First-principles data

spinel CdY₂Se₄ (Fd-3m), [110]–[001] shear strain: +0.75%; GLLB-SC; hole effective mass m_h* harmonically averaged over directions 0.453 m₀
InGa₃Te₂Se₂ (P3m1); LDA; E_form -0.4 eV atom⁻¹
Li₂InCl₅ (I4/m); PBE; lowest zone-center optical phonon frequency (negative if imaginary) -113.7 cm⁻¹
Mn2InB2 (Cmmm); PBEsol; maximum distance from In to its first-shell neighbors 2.866 Å
Ni2PdIn3 (Cmmm), at 12 GPa; LDA; density of electronic states g(E) within roughly 0.2 eV on either side of the Fermi level 0.454 states/eV per atom
WC-type molybdenum monocarbide, under uniaxial strain of +0.5% in the [0001] direction; PBE; mean strain normal to the load axis -0.095 %
RbKBrI (P4/mmm); revPBE+D3; lowest zone-center optical phonon frequency (negative if imaginary) 26.77 cm⁻¹
4H-silicon carbide, initial symmetry P63mc, configuration 2; PBE; ρ 3.172 g cm⁻³; avg. NN distance r_NN 1.894 Å; cell parameter a 3.094 Å; unit cell dimension c 10.13 Å; d_min(Si–any atom) 1.893 Å [expt.: density 3.2 g/cm³ (4H), a = 3.073, c = 10.05 Å (4H)]
CoNi (P4/mmm), +0.75% (001) biaxial strain; PBEsol; V/N 10 A^3/atom
ZnBi (Pbca), +3% (001) biaxial strain; r2SCAN; density of electronic states g(E) within roughly 0.4 eV on either side of the Fermi level 0.111 states/eV per atom
CuSn4 (Ccce), -2% uniaxial strain along [010]; PBEsol; maximum distance from Sn to its first-shell neighbors 3.313 Å
NbWMo (Fmm2), +1.2% (001) biaxial strain; PBEsol; V/N 16 A^3/atom
niobium arsenide (NbAs) (I4₁md), +1% (110) biaxial strain; SCAN; strain energy per atom 4.846 meV/atom; mean in-plane stress σ_∥ (positive = tensile) 3.719 GPa
InGa₂AlSe₆ (R3); PET-MAD-S 1.6 (machine-learned potential); V/N 22 A^3/atom
monoclinic hafnia (P2₁/c), -0.75% (001) biaxial strain; PET-MAD-S 1.6+D3(BJ) (machine-learned potential); V/N 11 A^3/atom [expt.: unstrained HfO2 (P21/c): volume 11.53 Å³/atom (diffraction)]
nickel monoboride (NiB) (P6₃/mmc); PBEsol; V/N 8 A^3/atom [expt.: NiB (Cmcm): volume 8.02 Å³/atom (diffraction)]